{"compound": "Pb3Hg3SeTe5", "space_group": "#25", "method": "DFT-HSE06", "theoretical direct gap Eg,dir [eV]": 1.067}
{"compound": "Ti2Mo", "space_group": "I4/mmm", "method": "WC", "theoretical VBM–CBM gap [eV]": 0.0}
{"compound": "chalcopyrite AgGaS2", "space_group": "I-42d", "system": "-1.5% uniaxial strain along [001]", "method": "DFT-HSE06", "remark": "without LO-TO splitting", "highest phonon wavenumber at q = 0 (without LO–TO splitting) [cm^-1]": 363, "observed": "unstrained AgGaS2 (I-42d): highest zone-centre phonon 368.3 cm⁻¹ (E(TO) mode)"}
{"compound": "SrNiCuZn", "space_group": "#160", "method": "r2SCAN-L", "ΔEf [eV/atom]": -0.2}